First-principles data

Calculations on the lithium copper aluminum sulfide LiCuAl₂S₄ in I4̄ with MS0 yield an average volume per atom of 19 Å³/atom.

Calculations on intermetallic Ba₂LaPt₃Sn₃ in R32 with rev-vdW-DF2 yield an average volume per atom of 27 Å³/atom.

Calculations on intermetallic Au₂Cu in I4/mcm with SevenNet-0 (machine-learned potential) yield an average volume per atom of 16 Å³/atom.

Calculations on In4As3Bi in Amm2 with DFT-LDA yield an average volume per atom of 30 Å³/atom.

Calculations on the cadmium iron silicide Cd₂Fe₃Si in R3̄m ((0001) biaxial strain, ε = +0.8%) with hybrid DFT (HSE06) yield an average volume per atom of 16 Å³/atom.

Calculations on the lithium indium sulfide LiInS₂ in P3m1 with DFT (r2SCAN) yield an average volume per atom of 20 Å³/atom. As measured, LiInS2 (Pna21) has a volume of 22.43 Å³/atom (diffraction).

With PET-OMat-S (machine-learned potential), we obtain for intermetallic V₆Mo₃MnCr₂ in Cmmm (uniaxial strain ∥ [010]: +2.4%, transverse dimensions constant) (remark: without LO-TO splitting) a highest phonon wavenumber at q = 0 (without LO–TO splitting) of 309 cm^-1.

Calculations on Ga₃Al₂N₄P in R3m ((101̄0) biaxial strain, ε = -1%) with HSE12 yield an energy relative to the unstrained structure of 2.635 meV per atom and an average in-plane stress (tensile positive) of -3.601 GPa.